DFT results

## Si5GeN8 (Pm)
r²SCAN0 results
calculated maximum bandgap in the neighbourhood of the Fermi energy: 6.457 eV
calculated energy gap between occupied and unoccupied states: 6.457 eV

## vacancy-ordered double perovskite rubidium chloroplatinate
PBEsol0 results
remark: doubtful
calculated maximum bandgap in the neighbourhood of the Fermi energy: 3.976 eV

## cubic perovskite barium zirconium oxide, As on the O site, 8.33% As
BLYP results
calculated maximum bandgap in the neighbourhood of the Fermi energy: 2.140 eV
calculated energy gap between occupied and unoccupied states: 0.000 eV
experimental value: undoped BaZrO3 (Pm-3m): band gap 4.97 eV (powder, 295 K, diffuse reflectance)

## trigermanium tetranitride (P31c, #159)
r²SCAN+rVV10 results
calculated maximum bandgap in the neighbourhood of the Fermi energy: 2.443 eV
calculated energy gap between occupied and unoccupied states: 2.443 eV

## ordered Mg₀.₅Zn₀.₅Se (P3m1, #156), Sb on the Se site (next to 4 Mg), 1 in 16
HSE06+D3(BJ) results
calculated maximum bandgap in the neighbourhood of the Fermi energy: 0.952 eV
calculated energy gap between occupied and unoccupied states: 0.000 eV
total magnetic moment per cell: 1 μ_B
highest spin magnetic moment among all atomic sites: 0.344 μ_B

## ordered MoSe₁.₅Te₀.₅ (P3m1, #156), Cl on the Se site (site 1 of 6), 16.7% Cl
rSCAN results
calculated maximum bandgap in the neighbourhood of the Fermi energy: 0.414 eV
calculated energy gap between occupied and unoccupied states: 0.000 eV
experimental value: MoSe1.5Te0.5 (alloy, P63/mmc): optical gap 1.42 eV (1 layer, photoluminescence peak)

## ordered In₀.₂₅Al₀.₇₅As (R3m, #160)
DFT-PBEsol results
calculated maximum bandgap in the neighbourhood of the Fermi energy: 0.690 eV
calculated energy gap between occupied and unoccupied states: 0.690 eV

## InAlO3 (P63/mmc), neutral In vacancy, 30-atom cell
DFT (LDA) results
calculated maximum bandgap in the neighbourhood of the Fermi energy: 2.398 eV
calculated energy gap between occupied and unoccupied states: 0.000 eV

## Ge₂SiN₄ (Pm, #6), Al on the Ge site (site 2 of 4), 1 in 8
r²SCAN+rVV10 results
remark: doubtful: the moment doesn't fit the electron count, so bands are partly filled on this k-mesh
calculated maximum bandgap in the neighbourhood of the Fermi energy: 3.315 eV
calculated energy gap between occupied and unoccupied states: 0.000 eV

## B2PN (P-4m2), O substituting for N, 1 in 8
PBE0 results
remark: doubtful: the moment doesn't fit the electron count, so bands are partly filled on this k-mesh
calculated maximum bandgap in the neighbourhood of the Fermi energy: 0.417 eV
calculated energy gap between occupied and unoccupied states: 0.000 eV
total magnetic moment per cell: 0.750 μ_B
highest spin magnetic moment among all atomic sites: 0.123 μ_B

## β-Si3N4 (P63/m), C substituting for N (site 1 of 2), 1 in 16
DFT-PBEsol results
remark: doubtful
calculated maximum bandgap in the neighbourhood of the Fermi energy: 2.571 eV
experimental value: undoped Si3N4 (c (cubic), Fd-3m): band gap 4.8 eV

## 2H-moly disulfide (P6₃/mmc, #194), W on the Mo site, under +2.4% of biaxial strain in the (0001) plane, 1 in 8
GFN1-xTB (tight binding) results
calculated maximum bandgap in the neighbourhood of the Fermi energy: 1.310 eV
calculated energy gap between occupied and unoccupied states: 1.310 eV